Computed values

Formula; Space group; System; Functional; Remark; Result; expt.
Zn4AlGaO7; P6_3/mmc; +3% biaxial strain parallel to (0001); r2SCAN; -; V/N 11 Å³ per atom; -
In2Al4As3P3; P3m1; -; PBEsol; -; V/N 23 Å³ per atom; -
GeO2; C2/m; uniaxially strained by -0.5% along [001]; HSE06; -; "lattice parameter a 11.14 angstrom; b 15.65 angstrom; c-axis length 9.339 angstrom; D_calc 2.653 g/cm3; mean nearest-neighbour distance 1.728 angstrom; shortest O–neighbor distance in the first coordination shell 1.717 angstrom"; unstrained GeO2 (phase not stated): density 4.228 g/cm³ (given as specific gravity)
Sn2Si4GeC; Pm; at 3 GPa; r2SCAN; -; V/N 20 Å³ per atom; -
antipolar orthorhombic HfO2; -; uniaxially strained by +1% along [100]; PET-OMAD-S (machine-learned potential); -; V/N 11 Å³ per atom; unstrained HfO2 (Pbca): volume 11.04 Å³/atom (diffraction)
NiLu2S4; Fd-3m; -; r2SCAN; not the ground state; V/N 22 Å³ per atom; -
PtPdSi2; P4/mmm; -; TM; -; V/N 14 Å³ per atom; -
Mg2GeS4; P-3m1; -; MACE-MPA-0 (machine-learned potential); -; formation energy -1.0 eV atom⁻¹; -
Zr3TaSi2; P-3m1; -; r2SCAN; -; "D_calc 7.723 g/cm3; mean nearest-neighbour distance 2.768 angstrom; lattice parameter a 4.731 angstrom; c-axis length 5.665 angstrom; avg. NN distance at the Si site (11 neighbors) 2.940 angstrom"; -
In3S4; Cmmm; uniaxially strained by -1% along [010]; r2SCAN; -; "longest S–X distance (X = first-shell neighbor) 2.741 angstrom; strain averaged over the two transverse directions 0.280 %"; -
C16H8F6O6S2; P-1; at 1.5 GPa; LDA; doubtful; hole effective mass (harmonic mean over directions) 2.478 m_0; -
ReNiSn; P-43m; -; rMS-RPBEl; -; net spin moment 0.1 μB per atom; -
Zr4Fe2IrRh; P4/mmm; -; N12; doubtful: it includes the strain energy of another functional's geometry; formation energy -0.5 eV atom⁻¹; -
Pb2Hf2ZrO8; C2/m; at 20 GPa; rSCAN; doubtful; CBM effective mass 1.16 m_0; -
RuNi2Pt2Pd; P4/mmm; under biaxial strain of +2% in the (001) plane, other dimensions fixed; LDA; -; "DOS within ~0.2 eV of E_F 1.663 states/eV per atom; spin polarization ratio near the Fermi energy -35.09 %; highest spin magnetic moment among all atomic sites 0.500 μB"; -
Cs2NiTeO6; P-3m1; at 16 GPa; SG4; -; computed electronic band gap 1.4 eV; -